Computed values

orthorhombic LiNaS [Imm2] was studied in DFT (PBEsol), where its average volume per atom equals 19.4 Å³ per atom.
Within PET-OMAD-S (machine-learned potential), tetragonal Sb2AlP3 [I-4m2] is found to have an average volume per atom of 24.8 Å³ per atom.
Within r2SCAN meta-GGA, L11 CuPt [R-3m] is found to have an average volume per atom of 13.6 Å³ per atom.
Experimentally, ZnS (F-43m) has a bulk modulus of 76.9 GPa (sphalerite). Within DFT (PBEsol), zinc-blende ZnS [F-43m] is found to have an incompressibility of 79 GPa.
As measured, C (Fd-3m) has a shear modulus of 534.3 GPa (diamond, Brillouin scattering), a Young's modulus of 1100 GPa (diamond, bulk), a Poisson's ratio of 0.07 (diamond, 298 K) and a Vickers hardness of 100 GPa (diamond, microhardness). Within rev-vdW-DF2, C [Fd-3m] is found to have a GH of 516.6 GPa, a modulus of elasticity (Hill average) of 1110 GPa, a structural energy difference relative to the P63/mmc form of 39.72 meV atom⁻¹, a νH of 0.074 and a Vickers hardness HV from an empirical formula of 78.02 GPa.
Within RPBE+D3, B3 beryllium telluride (ε_[111] = +1%, uniaxial) is found to have a me* of 0.29 m0.
Within r2SCAN meta-GGA, Ti2Li [I4/mmm] is found to have a density of states N(E) averaged over approximately EF ± 0.2 eV of 0.648 states/eV per atom, a Fermi velocity averaged over the Fermi surface of 3.266 10⁵ m/s, an orientationally averaged unscreened plasma frequency of 3.447 eV, a basal-plane Drude plasma energy ħω_p of 3.278 eV, a Drude ħω_p (c-axis component) of 3.761 eV and a ρ × λ (directional average) of 16.64 10⁻¹⁶ Ω m².
tetragonal Cu2IBr [P-4m2] was studied in PET-OMAD-S (machine-learned potential), where its GH equals 14.29 GPa, its modulus of elasticity (Hill average) equals 39.23 GPa, its frequency of the highest optical mode at Γ in the computed cell equals 163.6 cm⁻¹, its formation energy referenced to the F-43m phases of CuBr and CuI equals 7.730 meV atom⁻¹, its νH equals 0.372 and its longitudinal acoustic velocity (polycrystalline average) equals 3.494 km s⁻¹.
Experiment gives WC (P-6m2) a resistivity of 19 μΩ cm and a resistivity of 20 μΩ cm (δ-WC, hexagonal). hexagonal tungsten carbide [P-6m2] was studied in DFT (PBEsol), where its lowest zone-centre optic mode frequency (negative when imaginary) equals 591.5 cm⁻¹, its phonon contribution to the basal-plane electrical resistivity at 300 K equals 11.08 μΩ cm, its phonon-limited resistivity along the c axis at 300 K equals 11.22 μΩ cm, its total EPC strength λ equals 0.155 and its conduction-electron mean free path at 300 K equals 25.13 nm.
As measured, LiZnP (F-43m) has a band gap of 2.04 eV (direct). cubic LiZnP (lithium zinc phosphide) [F-43m] was studied in HSE06@PBE, where its calculated band gap Eg equals 1.91 eV.
Within HSE06@PBE, antifluorite sodium oxide (at p = 5 GPa) is found to have a calculated band gap Eg of 3.86 eV.
Within r2SCAN meta-GGA, tetragonal PbSr [P4/mmm] is found to have a density ρ of 7.240 g cm⁻³, a ⟨dNN⟩ of 3.577 Å, a mean nearest-neighbour (NN) distance of strontium for a coordination number of 12 of 3.637 Å and a mean nearest-neighbour (NN) distance of lead for a coordination number of 12 of 3.637 Å.
Within r2SCAN meta-GGA, trigonal VTaC [P3m1] is found to have a lowest zone-centre optic mode frequency (negative when imaginary) of 173.5 cm⁻¹, a phonon contribution to the basal-plane electrical resistivity at 300 K of 25.12 μΩ cm, a phonon-limited resistivity along the c axis at 300 K of 20.39 μΩ cm, a total EPC strength λ of 0.185 and a conduction-electron mean free path at 300 K of 11.38 nm.
As measured, GaP (F-43m) has a volume of 20.24 Å³/atom (diffraction). 3C-gallium phosphide was studied in DFT (PBEsol), where its average volume per atom equals 20.1 Å³ per atom.
Within DFT-LDA, WRe [Pm-3m] is found to have an average volume per atom of 14.9 Å³ per atom.
Within WC, trigonal ZrSiC2 [P3m1] is found to have a hole effective mass (harmonic mean over directions) of 0.362 m0.
Within PBE+D3, trigonal AlGaN2 [P3m1] is found to have an average volume per atom of 11.3 Å³ per atom.
Within revPBE, A15 OsNb3 [Pm-3n] is found to have a heat of formation of -0.27 eV per atom.
B2NP [I-42d] (+1.5% biaxial strain in the (110) plane) was studied in GFN1-xTB (tight binding), where its me* equals 0.71 m0.
Within DFT (PBEsol), hexagonal AlBaGe [P-6m2] is found to have a heat of formation of -0.51 eV per atom.
Within r2SCAN meta-GGA, tetragonal VTiGe2 [P4/mmm] is found to have a density of states N(E) averaged over approximately EF ± 0.2 eV of 0.835 states/eV per atom and a Fermi velocity averaged over the Fermi surface of 2.616 10⁵ m/s.
In experiments on CaO (Fm-3m), the volume is 13.97 Å³/atom (293 K, diffraction). Within DFT (PBEsol), rock-salt calcium oxide is found to have an average volume per atom of 13.6 Å³ per atom.
Experiment gives unstrained Ti (P63/mmc) a volume of 17.66 Å³/atom (diffraction). Within r2SCAN meta-GGA, Ti [Fm-3m] (+1.6% biaxial strain in the (111) plane) is found to have an average volume per atom of 17.7 Å³ per atom.
Experimentally, Cu (Fm-3m) at ambient pressure has a density of 8960 kg/m³, or 8.96 g/cm³ (at STP). Experimentally, Cu (ccp, Fm-3m) at ambient pressure has a = 3.615 Å. cubic Cu (copper) [Fm-3m] (at p = 16 GPa) was studied in DFT (PBEsol), where its cell parameter a equals 3.471 Å, its density ρ equals 10.09 g cm⁻³, its ⟨dNN⟩ equals 2.454 Å, its shortest Cu–X distance (X in the first shell) equals 2.454 Å, its longest Cu–X distance (X = first-shell neighbor) equals 2.454 Å and its relative volume variation equals -7.519 %.
rock-salt SnAs [Fm-3m] was studied in r2SCAN meta-GGA, where its average volume per atom equals 23.7 Å³ per atom.
2H-SiGe (biaxially strained by +1.2% in the (0001) plane) was studied in DFT (PBEsol), where its vt (polycrystal) equals 3.804 km s⁻¹ and its Debye temperature ΘD from the average sound velocity equals 448.8 K.
trigonal AlGaScN3 [P3m1] was studied in DFT (PBEsol), where its incompressibility equals 232 GPa.
When Ir (Fm-3m) is measured, the resistivity is 4.71 μΩ cm (wrought metal). fcc Ir [Fm-3m] was studied in r2SCAN meta-GGA, where its resistivity ρ at 300 K equals 4.7 μΩ cm.
Within LAK, hcp Re [P63/mmc] (at 2 GPa) is found to have a density of states N(E) averaged over approximately EF ± 0.2 eV of 0.760 states/eV per atom and a Fermi velocity averaged over the Fermi surface of 5.696 10⁵ m/s.
As measured, Cd (P63/mmc) has a band gap of 0 eV (a metal, no gap). hcp Cd [P63/mmc] was studied in PBE+D3, where its calculated band gap Eg equals 0.00 eV.
HfTaC [R3m] was studied in PET-OMAD-S (machine-learned potential), where its average volume per atom equals 14.8 Å³ per atom.
Experimentally, FeS2 (Pnnm) at ambient pressure has a volume of 13.61 Å³/atom (diffraction). Within DFT-LDA, marcasite iron disulfide (at p = 10 GPa) is found to have an average volume per atom of 12.1 Å³ per atom.